Co1 Ir1 Si2 in Pmn2$_{1}$, No. 31 by MACE-MPA-0 (machine-learned potential) (remark: doubtful: it relaxed to a cell whose proportions differ from the given one's by over 8%; without LO-TO splitting) → highest Γ-point phonon frequency 458 cm⁻¹
rock-salt CsF in Fm-3m, No. 225, +2% biaxial strain in the (001) plane by r2SCAN meta-GGA (remark: without LO-TO splitting) → highest Γ-point phonon frequency 140 cm⁻¹ [measured: CsF (Fm-3m): highest zone-centre phonon = 127 cm⁻¹ (film, far-infrared transmission)]
Hf1 N2 V1 in P-6m2, No. 187 by PET-OMat-S (machine-learned potential) (remark: without LO-TO splitting) → highest Γ-point phonon frequency 664 cm⁻¹
YPaO4 in I41/amd, +4.5% biaxial strain in the (001) plane by r2SCAN meta-GGA (remark: without LO-TO splitting) → highest Γ-point phonon frequency 634 cm⁻¹
GaAl5N6 in P31m, -2% biaxial strain in the (11-20) plane by DFT (PBE) (remark: without LO-TO splitting) → highest Γ-point phonon frequency 736 cm⁻¹
MgEu in Pm-3m by DFT (PBE) (remark: without LO-TO splitting) → highest Γ-point phonon frequency 179 cm⁻¹
ordered Hg$_{0.5}$Zn$_{0.5}$S in P3m1, No. 156 by Stillinger-Weber (force field) (remark: without LO-TO splitting) → highest Γ-point phonon frequency 449 cm⁻¹
HfZrO4 in P-4m2 by DFT (PBEsol) (remark: without LO-TO splitting) → highest Γ-point phonon frequency 649 cm⁻¹
Al1 In1 Pd1 in F-43m, No. 216 by DFT (PBE) (remark: without LO-TO splitting) → highest Γ-point phonon frequency 200 cm⁻¹
Al1 In1 P1 Sb1 in Pmm2, No. 25, +2% biaxial strain in the (001) plane by PET-OMat-S (machine-learned potential) (remark: without LO-TO splitting) → highest Γ-point phonon frequency 333 cm⁻¹
Ni1 Pt1 Te2 in P-3m1, No. 164 by PET-OMat-S (machine-learned potential) (remark: without LO-TO splitting) → highest Γ-point phonon frequency 186 cm⁻¹
Cu1 O2 Sn1 in P4mm, No. 99 by PBE+D3(BJ) (remark: without LO-TO splitting) → highest Γ-point phonon frequency 529 cm⁻¹
Al1 La2 Ni1 O6 in P4/mmm, No. 123 by MACE-MPA-0 (machine-learned potential) (remark: without LO-TO splitting) → highest Γ-point phonon frequency 591 cm⁻¹
C2 Hf1 Si1 in R3m, No. 160 by PET-OMat-S+D3(BJ) (machine-learned potential) (remark: without LO-TO splitting) → highest Γ-point phonon frequency 784 cm⁻¹
Sr2SnO4 in I4/mmm, on the lattice of Sr2TiO4 by CHGNet 0.3.0 (machine-learned potential) (remark: without LO-TO splitting) → highest Γ-point phonon frequency 824 cm⁻¹
Bi1 Sb1 Se3, 2D form by DFT (PBEsol) (remark: without LO-TO splitting) → highest Γ-point phonon frequency 201 cm⁻¹